Computed values

| Compound | Space group | Functional | Remark | V/N [A^3/atom] | experiment |
|---|---|---|---|---|---|
| B4FeMn3 | Pm | hybrid DFT (HSE06) | doubtful | 9 | - |
| CoPd2 | C2/m | DFT (PBEsol) | - | 13 | - |
| BaCo2N2 | I4/mcm | DFT (PBEsol) | - | 16 | - |
| YP5 | P21/m | r2SCAN+rVV10 | - | 20 | - |
| Mo3Ta4 | R-3m | EAM (force field) | - | 17 | - |
| Hf4Mn | I4/m | DFT (r2SCAN) | - | 20 | - |
| CdN2Si | I-42d | DFT (PBEsol) | - | 12 | - |
| Pb4SnSe2STe2 | Amm2 | DFT (PBEsol) | - | 30 | - |
| AuV | P21/m | PET-OMat-S (machine-learned potential) | - | 16 | - |
| Ni2SnTb2 | P4/mbm | DFT (PBEsol) | - | 19 | - |
| NaGaSe2 | I-42d | SOGGA | - | 26 | - |
| SrCa3Ir2Au2In8 | Cm | hybrid DFT (HSE06) | - | 24 | - |
| Nb2Ru6VZn3 | Immm | hybrid DFT (HSE06) | - | 14 | - |
| CuPt2 | I4/mmm | r2SCAN+SOC | - | 14 | - |
| KNaRbSb | F-43m | hybrid DFT (HSE06) | - | 35 | - |
| MoCo3 | Pmmn | SevenNet-0 (machine-learned potential) | - | 12 | MoCo3 (P63/mmc): volume = 11.69 Å³/atom (diffraction) |